Computed values

Ag5In3Sb4 (Pmm2, no. 25) by MACE-MPA-0 (machine-learned potential) (remark: without LO-TO splitting) → highest zone-center phonon 126 cm⁻¹
CuCo2 (P-3m1, no. 164) by r²SCAN (remark: doubtful: it includes the strain energy of another functional's geometry) → formation energy 0.07 eV per atom
YNbO4 (P-4m2, no. 115) by GW (G₀W₀@PBE) → calculated band gap 2.97 eV; vs experimental value: YNbO4 (C2/c): band gap = 4.4 eV (transmittance)
Zn2PCl (P-6m2, no. 187) by SevenNet-l3i5 (machine-learned potential) → bulk modulus 53 GPa
SrHfO3 (Imma, no. 74), +0.5% uniaxial strain along [100] by PBEsol → longest distance from Sr to its first shell of neighbours 2.617 Å, mean transverse strain -0.115 %
inverse perovskite Sc3AlC by PET-MAD-S 1.6 (machine-learned potential) → lowest optical phonon at the zone centre (negative if imaginary) 202.6 cm⁻¹
HfGeO4 (Cmmm, no. 65) by revPBE → formation energy -2.30 eV per atom
SnPtSe4, sheet, +2.4% uniaxial strain in its plane, at right angles to a shortest lattice vector by PET-OMAD-S+D3(BJ) (machine-learned potential) → energy relative to the unstrained cell 4.189 meV/atom, uniaxial stress, positive in tension 1.423 N/m
PtNi7Si8 (Cm, no. 8) by r2SCAN+rVV10 → volume 12.3 Å³ per atom
WMoS2Se2, free-standing 2D crystal by HSE06 → calculated smallest direct gap 2.186 eV
SrFe2TiO6 (R3, no. 146) by PBEsol (remark: doubtful) → electron effective mass 4.04 electron masses
ZrSi3O8 (P3, no. 143), +1.6% uniaxial strain along [0001], other dimensions held by r²SCAN → mean distance to the nearest neighbour 1.645 Å, shortest distance from O to its first shell of neighbours 1.610 Å, longest distance from O to its first shell of neighbours 1.623 Å
bcc In by PBEsol → lattice constant a 3.721 Å, density 7.401 g/cm³, mean distance to the nearest neighbour 3.223 Å, shortest distance from In to another atom 3.223 Å; vs experimental value: In (A6, I4/mmm): density = 7.31 g/cm³ (298 K)
IrV3O8 (C2/m) by MS2 (remark: doubtful: it includes the strain energy of another functional's geometry) → formation energy -2.11 eV per atom
tetragonal ZrOS (P4/nmm), +1% uniaxial strain along [110] by PBEsol (remark: doubtful) → mean electronic relative permittivity 10.49, long-wavelength refractive index (mean over directions) 3.239
Mo2Ru3Ag3 (Amm2) by PBE (remark: doubtful: it includes the strain energy of another functional's geometry) → formation energy 0.42 eV per atom
CoNiCuAl3 (Pm, no. 6) by MACE-MPA-0 (machine-learned potential) → bulk modulus 162 GPa
NaLi2H3 (P-3m1, no. 164), -2% uniaxial strain along [11-20] by PBE → energy relative to the unstrained cell 0.845 meV/atom, uniaxial stress, positive in tension -1.381 GPa
Ta3HfC2 (P63/mmc, no. 194), on the lattice of Ta3AlC2 by PBEsol → mean distance to the nearest neighbour 2.273 Å, mean distance from the Hf site to its 12 nearest neighbours 3.002 Å
PbZrO3 (Amm2) by PBEsol → calculated band gap 2.56 eV
beta-Si3N4 (P63/m), -3% uniaxial strain along [1-100] by GFN1-xTB (tight binding) → volume 11.2 Å³ per atom; vs experimental value: unstrained Si3N4 (P63/m): volume = 10.40 Å³/atom (295 K, diffraction)
B2 CoFe by LDA → bulk modulus 235 GPa; vs experimental value: bulk modulus = 188 GPa (300 K)
IrPtCu (P3m1) by r²SCAN → density of states within about 0.2 eV of the Fermi level 1.240 states/eV per atom, mean Fermi velocity 3.489 10⁵ m/s
PbCuOS (Pmmm, no. 47) by PBEsol → lowest optical phonon at the zone centre (negative if imaginary) -148.0 cm⁻¹